Computed values

We ran CHGNet 0.3.0 (machine-learned potential) on GaPd2Y in P63/mmc (at 9 GPa) (remark: without LO-TO splitting) and found that its maximum zone-center phonon frequency (no LO-TO splitting) is 159 cm-1.
We ran DFT-PBEsol on TaFeF6 in Fm-3m (under uniaxial strain of -1% in the [001] direction) and found that its softest optical mode frequency at q = 0 (negative if unstable) is 23.45 cm-1.
We ran PET-OMat-S (machine-learned potential) on AlIr2TaCa in I-4m2 and found that its softest optical mode frequency at q = 0 (negative if unstable) is 115.8 cm-1.
When Ga2Mg3O6 in R3m (-2.4% (0001) biaxial strain) is calculated with G0W0+BSE, the refractive index n at 589 nm with electron-hole interaction is 1.812.
We ran r²SCAN+rVV10 on open-framework Si (Si24) and found that its calculated Eg (direct) is 0.737 eV. Measurements on it find a smallest direct gap of 1.39 eV (powder, optical absorption edge).
We ran DFT-PBEsol on zinc-blende BeO and found that its relative permittivity εr (electronic contribution, averaged over directions) is 3.139, its mean long-wavelength refractive index is 1.772 and its linear birefringence (e-ray index minus o-ray index) is 0.000. Experimentally, BeO (P63mc) has an electronic permittivity of 2.95 (square of refractive index). Experimentally, BeO (bromellite, P63mc) has a size of the birefringence of 0.015 (at 589 nm). Experimentally, BeO (hexagonal, P63mc) has a refractive index of 1.72 (at 589 nm).
We ran DFT (LDA) on beta-MoGe2 (under uniaxial strain of +1.6% in the [001] direction) and found that its near-Fermi-level density of states (DOS, window half-width ≈ 0.2 eV) is 0.275 states/eV per atom, its average vF is 4.008 10⁵ m/s, its strain-induced change in total energy is 3.697 meV per atom and its uniaxial tensile stress (negative in compression) is 4.944 GPa.
When CdNaCsS2 in I-4m2 is calculated with SevenNet-0 (machine-learned potential), the single-crystal elastic constant C44 is 5.05 GPa, the Poisson's ratio (Voigt–Reuss–Hill average) is 0.308, the polycrystalline longitudinal elastic wave velocity vl is 2.959 km/s, the aggregate shear-wave velocity VS is 1.559 km/s and the ΘD (elastic) is 168.7 K.
We ran DFT-PBEsol on CuMgSrSi2 in I-4m2 and found that its atomic volume is 19.1 A^3/atom.
We ran HSEsol on α-NaFeO2-type HfSrN2 and found that its calculated bandgap is 1.08 eV.
We ran DFT-r2SCAN on B5P3Sb2 in R3m (remark: doubtful: the gap is so narrow that the bands may be inverted) and found that its hole eff. mass (directional harmonic avg.) is 0.279 m0.
We ran DFT-r2SCAN on Zn2PbCs2Se4 in C2/m and found that its softest optical mode frequency at q = 0 (negative if unstable) is 40.81 cm-1, its relative permittivity εr (electronic contribution, averaged over directions) is 5.711 and its mean long-wavelength refractive index is 2.390.
We ran DD-RSH-CAM on Sn4GeSe5 in I4 and found that its calculated Eg (direct) is 0.542 eV.
We ran DFT-r2SCAN on In7As2Bi5 in R3m and found that its ρ is 6.670 g/cm^3, its average nearest-neighbour interatomic distance is 2.803 Å, its cell length a is 4.646 Å, its c-axis length is 79.84 Å and its average nearest-neighbor distance at the 4-coordinate Bi site is 2.891 Å.
We ran HSE06+D3 on gamma-H4NBr (under uniaxial strain of -0.75% in the [100] direction) and found that its softest optical mode frequency at q = 0 (negative if unstable) is 74.35 cm-1.
When Zn4S3Se in R3m is calculated with Stillinger-Weber (force field), the atomic volume is 20.6 A^3/atom.